DFT results

crystal	symmetry	experiment	theory	remark	ratio of bulk to shear moduli (K/G)	longitudinal acoustic velocity [km s⁻¹]	transverse sound velocity [km s⁻¹]	vm [km s⁻¹]	Debye temp. [K]	minimum lattice thermal conductivity κ_min [W m⁻¹ K⁻¹]
AlF3	Pm-3m	-	r²SCAN	-	1.62	9.11	5.30	5.88	773	2.1
LaC	C2/m	-	r²SCAN+rVV10	metallic, and in good metals electrons carry most of the heat	3.80	3.08	1.36	1.53	157	0.38
V3Mn2Al3	Immm	-	r²SCAN	metallic, and in good metals electrons carry most of the heat	1.31	6.58	4.05	4.47	551	1.4
Ba4AuO	P21/m	-	r²SCAN	metallic, and in good metals electrons carry most of the heat	2.19	2.32	1.24	1.38	114	0.20
Ti2Ag5	I4/mmm	-	r²SCAN	metallic, and in good metals electrons carry most of the heat	2.84	4.30	2.10	2.36	273	0.71
MgCo2In5	P4_2/m	-	r²SCAN	metallic, and in good metals electrons carry most of the heat	1.66	4.46	2.58	2.86	314	0.72
Nb2Se3	P21/m	Debye temperature = 223 K (monoclinic, Mo2S3 type, single crystal, calorimetric, relaxation calorimetry)	r²SCAN	metallic, and in good metals electrons carry most of the heat	1.60	4.37	2.55	2.83	307	0.70
RhBiAs	P2_1/c	-	r²SCAN	metallic, and in good metals electrons carry most of the heat	1.79	4.44	2.51	2.79	302	0.69
Cd2Os2O7	Fd-3m	Debye temperature = 354 K (polycrystal, calorimetric, T^3 term of heat capacity)	r²SCAN	-	2.05	5.88	3.19	3.56	463	1.3
Ni8RuTe8	Fm-3m	-	r²SCAN	metallic, and in good metals electrons carry most of the heat	2.11	4.55	2.45	2.74	299	0.71
CaPtV2O8	P-3m1	-	r²SCAN	-	3.93	5.21	2.27	2.57	317	0.93
Au3Zn [R1]	-	-	r²SCAN	metallic, and in good metals electrons carry most of the heat	4.58	3.37	1.39	1.57	183	0.52